DFT results

When As3Ga2In4P3 (Cm) is calculated with PET-OMat-S (machine-learned potential), the volume per atom is 26 Å3/atom.
When Ag2Al3 (P-3m1) is calculated with r2SCAN meta-GGA, the volume per atom is 18 Å3/atom.
When Sc2GaN3 (P-3m1) is calculated with PET-MAD-S 1.6 (machine-learned potential), the volume per atom is 11 Å3/atom.
When VO2(B) (C2/m) is calculated with PET-OMat-S (machine-learned potential), the volume per atom is 12 Å3/atom. In experiments on it, the volume is 11.42 Å³/atom (diffraction).
We ran SevenNet-0 (machine-learned potential) on ordered Hf0.25Ti0.75O2 (C222) and found that its volume per atom is 12 Å3/atom.
We ran DFT (PBEsol) on rock salt rubidium fluoride (Fm-3m) and found that its volume per atom is 22 Å3/atom. In experiments on RbF (Fm-3m), the volume is 22.43 Å³/atom (diffraction).
When ordered PbSi1.5Ge2.5 (I-4m2) is calculated with MACE-MPA-0 (machine-learned potential), the volume per atom is 25 Å3/atom.
When Cs3BiSbBr9 (P3m1) is calculated with MACE-MPA-0 (machine-learned potential), the volume per atom is 42 Å3/atom.
We ran rSCAN on orthorhombic InS (Pnnm) (remark: doubtful: it relaxed to a cell whose proportions differ from the given one's by over 8%) and found that its volume per atom is 25 Å3/atom. In experiments on it, the volume is 23.29 Å³/atom (diffraction).
We ran PET-OMat-S (machine-learned potential) on palladium ditelluride (PdTe2) (Pa-3) and found that its volume per atom is 25 Å3/atom. As measured, PdTe2 (P-3m1) has a volume of 23.90 Å³/atom (113 K, diffraction).
When strontium titanium oxide (SrTiO3) (R3m) is calculated with rigid-ion Morse (force field) (remark: doubtful), the volume per atom is 12 Å3/atom. Measurements on SrTiO3 (Pm-3m) find a volume of 11.85 Å³/atom (diffraction).
We ran DFT (PBEsol) on Al3GaAs3Sb (Pm) and found that its volume per atom is 24 Å3/atom.
When CrO8Ta2Ti (Imm2) is calculated with r2SCAN meta-GGA, the volume per atom is 11 Å3/atom.
We ran PET-OMAD-S (machine-learned potential) on ilmenite sodium metaantimonate (R-3) and found that its volume per atom is 13 Å3/atom. In the lab, it shows a volume of 12.92 Å³/atom (diffraction).
We ran DFT-LDA on ordered YSc3Al0.5In0.5N5 (P1) and found that its volume per atom is 11 Å3/atom.
We ran PET-OMAD-S (machine-learned potential) on full-Heusler AlRu2Ti and found that its volume per atom is 14 Å3/atom.
We ran DFT (PBEsol) on ordered GaP0.4As0.6 (Cm) and found that its volume per atom is 22 Å3/atom.
When wurtzite magnesium monosulfide is calculated with PET-MAD-S 1.6 (machine-learned potential), the volume per atom is 23 Å3/atom. When MgS (Fm-3m) is measured, the volume is 17.61 Å³/atom (diffraction).
When GeHfO8SiSn (Imm2) is calculated with DFT (PBEsol), the volume per atom is 10 Å3/atom.
We ran DFT-LDA on GeSb2Se4 (R3m) and found that its volume per atom is 24 Å3/atom.
We ran DFT-LDA on galena (PbS) (Fm-3m) and found that its volume per atom is 25 Å3/atom. When it is measured, the volume is 26.15 Å³/atom (diffraction).
We ran MACE-MPA-0+D3(BJ) (machine-learned potential) on IMgPZn (P3m1) and found that its volume per atom is 26 Å3/atom.
We ran CHGNet 0.3.0 (machine-learned potential) on L10 iron palladium (remark: doubtful: it relaxed to a cell whose proportions differ from the given one's by over 8%) and found that its volume per atom is 14 Å3/atom.
When ordered Mg0.5Zn0.5O (Pmn2_1) is calculated with DFT (PBEsol), the volume per atom is 12 Å3/atom.
We ran PET-OMAD-S (machine-learned potential) on AgAu2Pt3 (Amm2) and found that its volume per atom is 16 Å3/atom.
When Ta3Nb2VN6 (P31m) is calculated with DFT (PBE), the volume per atom is 11 Å3/atom.
When GeCSi3 (Cm) is calculated with SevenNet-0 (machine-learned potential), the volume per atom is 16 Å3/atom.
We ran PET-MAD-S 1.6 (machine-learned potential) on ordered SnTe0.75Se0.25 (Pm-3m) and found that its volume per atom is 31 Å3/atom.
We ran r2SCAN meta-GGA on Br4Cs2I2Pd (I4/mmm) and found that its volume per atom is 37 Å3/atom. When it is measured, the volume is 36.38 Å³/atom (diffraction).
We ran CHGNet 0.3.0 (machine-learned potential) on L12 FeNi3 (Pm-3m) and found that its volume per atom is 11 Å3/atom. When it is measured, the volume is 11.14 Å³/atom (diffraction).
When AgAl6 (R-3) is calculated with DFT (PBEsol), the volume per atom is 16 Å3/atom.
When FeCoNi (P3m1) is calculated with EAM (force field), the volume per atom is 11 Å3/atom.